Q: What does DFT (PBEsol) give for fluorite-type NiSi$_2$ (+1.5% [001] uniaxial strain)?
A: The volume is 13 Å³/atom.
When unstrained NiSi2 (Fm-3m) is measured, the volume is 13.17 Å³/atom (diffraction).

Q: What does DFT (PBE) give for CHf$_3$Mo$_3$N$_5$ (space group P3m1)?
A: The volume is 11 Å³/atom.

Task: estimate the PBE+D3(BJ) result for Br$_2$CuHg (space group P$\bar{4}$m2).
Answer: volume 26 Å³/atom

Q: What does rigid-ion Morse (force field) give for anatase-type O$_2$Zr (space group I4$_1$/amd) ((001) biaxial strain, ε = +3%)?
A: The volume is 15 Å³/atom.
As measured, unstrained O2Zr (P21/c) has a volume of 11.74 Å³/atom (diffraction).

Q: What does DFT (PBE) give for AlO$_3$Y (space group R3m)?
A: The volume is 10 Å³/atom.
Experimentally, AlO3Y (P63/mmc) has a volume of 12.34 Å³/atom (diffraction).

Task: estimate the DFT (PBE) result for HfZrO4 (space group Pc).
Answer: volume 11 Å³/atom

Task: estimate the r2SCAN+D3(BJ) result for Ga$_4$SSe$_3$ (space group P3m1).
Answer: volume 24 Å³/atom

Q: What does vdW-DF-C09 give for PdSi (space group P213)?
A: The volume is 14 Å³/atom.
Experiment gives PdSi (Pnma) a volume of 14.65 Å³/atom (diffraction).

Q: What does DFT (PBE) give for HfO$_6$Zr$_2$ (space group I4/mmm) (under an applied pressure of 1.5 GPa)?
A: The volume is 11 Å³/atom.

Q: What does r2SCAN meta-GGA give for Ag$_4$CuNiSb$_2$ (space group Pmm2)?
A: The volume is 17 Å³/atom.

Q: What does PET-MAD-S 1.6 (machine-learned potential) give for Cd2SSe (space group P3m1) (+0.5% uniaxial strain along [11-20])?
A: The volume is 27 Å³/atom.

Task: estimate the DFT (PBE) result for delta′-NbN (space group P63/mmc) (-3% biaxial strain in the (11-20) plane).
Answer: volume 10 Å³/atom
In the lab, unstrained NbN (P63/mmc) shows a volume of 10.55 Å³/atom (diffraction).

Q: What does DFT (PBE) give for Fe$_2$O$_5$Ti (space group Cmc2$_1$) (+1.5% [100] uniaxial strain)?
A: The volume is 12 Å³/atom.
When unstrained Fe2O5Ti (C2/c) is measured, the volume is 10.43 Å³/atom (diffraction).

Q: What does PET-OMat-S (machine-learned potential) give for TiGeSi4N8 (space group I-4)?
A: The volume is 11 Å³/atom.

Task: estimate the MACE-MPA-0 (machine-learned potential) result for Al$_3$Cu$_3$Ir$_2$ (space group P$\bar{6}$m2) (under an applied pressure of 4 GPa).
Answer: volume 14 Å³/atom

Task: estimate the PET-MAD-S 1.6 (machine-learned potential) result for Br$_4$Cd$_2$F$_2$Zn (space group I4/mmm).
Answer: volume 30 Å³/atom